First-principles data

Compound & Symmetry & Case & Theory & Result & expt. \\
\hline
tetragonal CoCsCuS2 & I-4m2 & (100) slab, 3.8 Å film & r2SCAN meta-GGA & N(E) within ~0.2 eV of EF 0.295 states/eV per atom; max. atomic spin moment ms 1.513 μ_B & - \\
cubic N4Zr3 & - & - & TM & average volume per atom 11.0 Å3/atom & volume 10.94 Å³/atom (diffraction) \\